Simulation summary

At the MS2 level, L12 Rh3Ta [Pm-3m, No. 221] shows a cell volume per atom of 14 Å^3/atom. Experimentally, it has a volume of 14.38 Å³/atom (diffraction).